Computed values

| formula | symmetry | case | theory | cell volume per atom [A^3/atom] | lab value |
|---|---|---|---|---|---|
| Ti2AgAl3 | P3m1, trigonal | - | PET-OMAD-S (machine-learned potential) | 16.4 | - |
| Mg3La | Pm-3m, cubic | - | r2SCAN meta-GGA | 28.2 | Mg3La (Fm-3m): volume 26.29 Å³/atom (diffraction) |
| rock-salt gallium(III) phosphide | - | - | r2SCAN meta-GGA | 16.8 | GaP (F-43m): volume 20.24 Å³/atom (diffraction) |
| Mg6S5Se | C2/m, monoclinic | - | PET-OMAD-S (machine-learned potential) | 17.9 | - |
| NbCu4 | I4/m | - | r2SCAN meta-GGA | 12.8 | - |
| Mg2Cd3Te5 | R3m, rhombohedral | -2% (10-10) biaxial strain | r2SCAN meta-GGA | 34.0 | - |
| VW3 | Immm | - | r2SCAN meta-GGA | 15.2 | - |
| FrLiS | Cmcm | - | PET-MAD-S 1.6+D3(BJ) (machine-learned potential) | 34.9 | - |